Calculated properties

compound & space group & system & experiment & method & remark & result \\
\hline
In₃CuCo & P3m1 & - & - & DFT (PBE) & without LO-TO splitting & top zone-centre optical mode 194 cm⁻¹ \\
Mo₂STe₃ & P3m1 & 22% unlike-species pairs, P3m1 ordering & - & rev-vdW-DF2 & - & volume 23.5 Å3/atom \\
W₂S₃Te & Pmn2₁ & - & - & PBE+D3(BJ) & - & calculated energy gap 0.71 eV \\
NaSr2MnAs3 & Cm & - & - & DFT (PBE) & - & maximum atom-resolved spin moment 3.470 Bohr magnetons \\
Al3BN4 & P3m1 & - & - & DFT-LDA & - & volume 9.2 Å3/atom \\
ZrTi₂N₃ & P2/m & - & - & LAK & - & mean density of states in a window of roughly ±0.4 eV centred on EF 0.409 states/eV per atom \\
In₂O₃ & P-3m1 & - & - & DFT (PBEsol) & - & relative total energy (Ia-3 phase taken as zero) 157.1 meV/atom \\
3C-SiC & F-43m & - & volume 10.35 Å³/atom (diffraction) & SevenNet-l3i5+D3(BJ) (machine-learned potential) & - & volume 10.3 Å3/atom \\
Na4PNF2 & P3m1 & at 9 GPa & - & LAK & - & mean density of states in a window of roughly ±0.2 eV centred on EF 0.143 states/eV per atom \\
h-MgO & P6₃/mmc & - & MgO (Fm-3m): volume 9.34 Å³/atom (diffraction) & DFT-LDA & - & volume 10.7 Å3/atom \\
TaScPb₂O₆ & P4/mmm & - & TaScPb2O6 (Fm-3m): highest zone-centre phonon 823 cm⁻¹ (single crystal, Raman scattering) & MACE-MPA-0 (machine-learned potential) & without LO-TO splitting & top zone-centre optical mode 734 cm⁻¹ \\
ZnMg₃F₈ & Immm & - & - & DFT (PBEsol) & - & electron band mass 0.54 m₀ \\
β-MoGe₂ & I4/mmm & -1% biaxial strain parallel to (001) & unstrained MoGe2 (Pnma): volume 15.65 Å³/atom (diffraction) & DFT (PBEsol) & - & volume 14.6 Å3/atom \\
CdSn3O4 & P4mm & on the lattice of MgSn3O4 & - & HSE06 hybrid DFT & - & calculated energy gap 0.71 eV \\
GeSi2 & Imm2 & +0.8% biaxial strain in the (001) plane & - & GFN1-xTB (tight binding) & - & strain energy per atom 1.096 meV/atom; mean in-plane normal stress in the tension-positive convention 0.949 GPa \\
In₄S₃Se₃ & R32 & -1.2% biaxial strain parallel to (10-10) & - & r2SCAN meta-GGA & - & volume 23.8 Å3/atom \\
In2NSb & R3m & - & - & DFT (PBEsol) & - & mean density of states in a window of roughly ±0.2 eV centred on EF 0.349 states/eV per atom \\
rocksalt MgS & - & - & - & optB88-vdW & - & νH 0.181; aggregate compressional wave velocity VP 7.729 km s⁻¹; S-wave velocity of the polycrystalline material 4.823 km s⁻¹; θD^el 603.6 K \\
δ2-MoN & - & +0.8% biaxial strain parallel to (11-20) & unstrained MoN (P63mc): volume 10.01 Å³/atom (diffraction) & DFT (PBEsol) & - & volume 9.9 Å3/atom \\
NbLiO₃ & C2/m & -2.25% biaxial strain parallel to (010) & - & DFT (PBE) & - & hole effective mass (harmonic mean over directions) 1.478 m₀; strain energy per atom 5.011 meV/atom; mean in-plane normal stress in the tension-positive convention -2.784 GPa \\
HfSnO4 & P-4m2 & - & - & WC & - & volume 11.2 Å3/atom \\
VSrO₃ & Pm-3m & in the SrMoO₃ lattice & - & HSE06 hybrid DFT & - & magnetization M 0.20 Bohr magnetons per atom \\
VTi₃O₈ & Cm & -1% biaxial strain parallel to (001) & - & r2SCAN meta-GGA & - & maximum atom-resolved spin moment 0.970 Bohr magnetons; strain energy per atom 2.848 meV/atom; mean in-plane normal stress in the tension-positive convention -3.549 GPa \\
BaAlSiH & P3m1 & +1% biaxial strain in the (0001) plane & - & DFT (PBE) & doubtful & ε(0) 20.4 \\
NbTiSi₂ & R-3m & - & - & LAK & - & formation energy -0.30 eV atom⁻¹ \\
InMg & P4/mmm & under biaxial strain of +2% in the (110) plane, other dimensions fixed & - & DFT (PBE) & - & minimum optical phonon frequency ω_min at the Γ point (imaginary modes negative) 108.0 cm⁻¹ \\
InCdAg₂ & Pmm2 & - & - & DFT (PBE) & - & K0 65 GPa \\
hcp Sn & P6₃/mmc & external pressure of 4.5 GPa & - & WC & - & mean density of states in a window of roughly ±0.2 eV centred on EF 0.472 states/eV per atom \\
Ag2TaNbO6 & C2 & - & - & DFT (PBE) & - & volume 16.6 Å3/atom \\
Ga₂InBiO₆ & P-3m1 & - & - & DFT-LDA & - & formation energy -1.76 eV atom⁻¹ \\
B₂NP & P-6m2 & - & - & r2SCAN meta-GGA & doubtful: it includes the strain energy of another functional's geometry & formation energy 0.08 eV atom⁻¹ \\
KNa7B4O10 & P1 & - & - & r2SCAN meta-GGA & - & electron band mass 0.52 m₀ \\